IrO2 in P42/mnm, (100) surface, 9.1 Å film
functional: PBE
surface formation energy: 1.94 J m-2

CoNiCu in P3m1, Mn substituting for Cu, 11.1% Mn
functional: PBEsol
unit-cell parameter a: 2.469 Å
unit-cell edge length c: 6.088 Å
doped-site bond distance d_avg, averaged over the 12 nearest neighbours: 2.491 Å
change in average atomic volume: 0.315 %

ordered Sn0.5Ge0.25Si0.25 (11-20) in R3m, no. 160, 8.7 Å film, hydrogen-capped
functional: RPBE
calculated smallest valence-to-conduction band gap at the same k-point: 1.069 eV

ordered Na2Zn0.5Cd0.5S2 in I222, no. 23
functional: MACE-MPA-0 (machine-learned potential)
Debye temperature from elastic wave velocities: 235.4 K

BiCdS2Br in C2/m, no. 12
functional: MACE-MPA-0+D3(BJ) (machine-learned potential)
formation energy from the elements: -0.76 eV atom⁻¹

ReFe3 in P63/mmc, Cd substituting for Re, 25% Cd
functional: r2SCAN
remark: doubtful
DOS within ~0.4 eV of E_F: 0.913 states/eV per atom
spin polarisation in the vicinity of the Fermi level: -16.05 %
M_tot per cell: 14.9 μB
highest spin magnetic moment among all atomic sites: 2.438 μB

SnTaSe4 in P-3m1, no. 164, neutral Sn-on-Se antisite defect (SnSe) (next to 3 Ta), 24-atom cell
functional: PBE+D3(BJ)
DOS within ~0.4 eV of E_F: 0.422 states/eV per atom

PdPtSTe in Pmm2
functional: PBEsol
remark: doubtful
DOS within ~0.4 eV of E_F: 0.218 states/eV per atom

indium mononitride, neutral In vacancy (VIn), 36-atom cell
functional: LDA
M_tot per cell: 2.985 μB
highest spin magnetic moment among all atomic sites: 0.745 μB

ordered Mg0.2Zn0.8O in R3m, no. 160
functional: PBEsol+D3(BJ)
calculated largest spacing between adjacent energy levels near the Fermi level: 1.136 eV
calculated E_LUMO − E_HOMO: 1.136 eV
expt.: Mg0.2Zn0.8O (wurtzite, P63mc): band gap 3.58 eV (film, 300 K, UV-Vis transmittance and reflectance)

NiHgAl4 in R-3m
functional: MACE-MPA-0 (machine-learned potential)
formation energy from the elements: -0.19 eV atom⁻¹

ordered AlSe0.5S0.5 in R3m, no. 160, sheet, 2 layers
functional: LDA
remark: doubtful
ionization potential (IP): 5.99 eV